DFT results

When D023 Al₃Hf is calculated with OFR2, the formation enthalpy is -0.4 eV atom⁻¹. When Al3Hf (I4/mmm) is measured, the formation enthalpy is -148 kJ/mol, or -0.3835 eV/atom (powder, 300 K, high-temperature direct drop calorimetry).

When monazite-type CrPbO₄ is calculated with r2SCAN+D4, the formation enthalpy is -1.8 eV atom⁻¹. Experimentally, it has a formation enthalpy of -930.9 kJ/mol (298.15 K).

We ran PBE+D3 on SnPtHf (space group F4̄3m, no. 216) and found that its formation enthalpy is -0.9 eV atom⁻¹.

When OsSe2 (space group Pa-3) is calculated with HSE06+D3, the formation enthalpy is -0.4 eV atom⁻¹. In experiments on it, the formation enthalpy is -120.1 kJ/mol (cubic, 298 K).

When heazlewoodite (Ni₃S₂) is calculated with HSEsol, the formation enthalpy is -0.5 eV atom⁻¹. In the lab, Ni3S2 (R32) shows a formation enthalpy of -48.5 kcal/mol (heazlewoodite).

We ran LAK on magnetite (Fe₃O₄) (space group Fd3̄m, no. 227) and found that its formation enthalpy is -1.8 eV atom⁻¹. In experiments on it, the formation enthalpy is -1118.4 kJ/mol (magnetite, α, 298 K).

We ran r2SCAN meta-GGA on MnNa₂Ge₂Se₆ (space group I4/mcm, no. 140) and found that its formation enthalpy is -0.8 eV atom⁻¹.

When Li₂B₄O₇ (space group I4₁cd, no. 110) is calculated with BEEF-vdW, the formation enthalpy is -2.4 eV atom⁻¹. In experiments on it, the formation enthalpy is -3363.9 kJ/mol, or -2.6819 eV/atom.

When β-GeS2 (space group P21/c) is calculated with vdW-DF2, the formation enthalpy is -0.3 eV atom⁻¹. Measurements on it find a formation enthalpy of -125 kJ/mol (at 298 K, by fluorine bomb calorimetry).

When In₂SrAs₂ (space group P6₃/mmc, no. 194) is calculated with rev-vdW-DF2, the formation enthalpy is -0.6 eV atom⁻¹.

When tetragonal scheelite VBiO₄ is calculated with vdW-DF3-opt2, the formation enthalpy is -2.1 eV atom⁻¹.

When MnI₂ (space group P3̄m1, no. 164) is calculated with rVV10, the formation enthalpy is -0.4 eV atom⁻¹. Experiment gives MnI2 (P-3m1) a formation enthalpy of -58 kcal/mol (298 K).

We ran DFT (PBEsol) on Sn₂SrSe₄ (space group Fdd2, no. 43) (remark: it relaxed far from the starting structure) and found that its formation enthalpy is -0.8 eV atom⁻¹.

When Fe₂LuO₄ (space group R3̄m, no. 166) is calculated with r2SCANh, the formation enthalpy is -2.5 eV atom⁻¹.

When KYbSiS4 (space group P21) is calculated with vdW-DF3-opt2, the formation enthalpy is -1.3 eV atom⁻¹.

When Al₆BeO₁₀ (space group P2₁/c, no. 14) is calculated with PET-MAD (a learned potential that was trained on r2SCAN), at its own relaxed structure and not DFT's, the formation enthalpy is -3.3 eV atom⁻¹. In the lab, Al6BeO10 (phase not stated) shows a formation enthalpy of -1344.9 kcal/mol (298 K).

We ran AM05 on orthorhombic PbCsBr₃ and found that its formation enthalpy is -1.3 eV atom⁻¹.

We ran HSE06+D3 on TiEuO₃ (space group Pm3̄m, no. 221) and found that its formation enthalpy is -3.4 eV atom⁻¹.

We ran MS2 on Cu₂SrO₂ (space group I4₁/amd, no. 141) and found that its formation enthalpy is -1.4 eV atom⁻¹.

We ran vdW-DF-cx on BaB₆ (space group Pm3̄m, no. 221) and found that its formation enthalpy is -0.5 eV atom⁻¹. When BaB6 (Pm-3m) is measured, the formation enthalpy is -79.6 kcal/mol, or -0.493 eV/atom (298 K).

When MgCaSi (space group Pnma, no. 62) is calculated with vdW-DF-cx, the formation enthalpy is -0.5 eV atom⁻¹.

We ran r2SCAN0 on rock-salt SmTe (space group Fm-3m) (4f electrons in the valence) and found that its formation enthalpy is -2.2 eV atom⁻¹.

We ran DFT-LDA on antifluorite K₂Se and found that its formation enthalpy is -1.1 eV atom⁻¹. In experiments on it, the formation enthalpy is -372.6 kJ/mol.

We ran RPBE on cadmium thiogallate (Ga₂CdS₄) and found that its formation enthalpy is -0.7 eV atom⁻¹.

When spinel Sn₃N₄ (space group Fd3̄m, no. 227) is calculated with RPBE, the formation enthalpy is 0.4 eV atom⁻¹.

We ran optB88-vdW on tetragonal Fe2B (space group I4/mcm) and found that its formation enthalpy is -0.3 eV atom⁻¹. Experimentally, it has a formation enthalpy of -71 kJ/mol, or -0.245 eV/atom.

We ran PBE+D3 on Ba2NiWO6 (space group Fm-3m) and found that its formation enthalpy is -2.4 eV atom⁻¹.

We ran revPBE+D3 on enargite-type Cu₃PS₄ and found that its formation enthalpy is -0.3 eV atom⁻¹.

We ran PBE0 on CuDyGe (space group P6₃mc, no. 186) and found that its formation enthalpy is -0.8 eV atom⁻¹.

We ran DFT (PBE) on celestite (SrSO₄) and found that its formation enthalpy is -2.2 eV atom⁻¹. Experimentally, it has a formation enthalpy of -1453.1 kJ/mol (298 K).

We ran DFT-LDA on GaYBa₂Te₅ (space group Cmc2₁, no. 36) and found that its formation enthalpy is -1.3 eV atom⁻¹.

When Ti2GeC MAX phase (space group P63/mmc) is calculated with rVV10, the formation enthalpy is -0.8 eV atom⁻¹.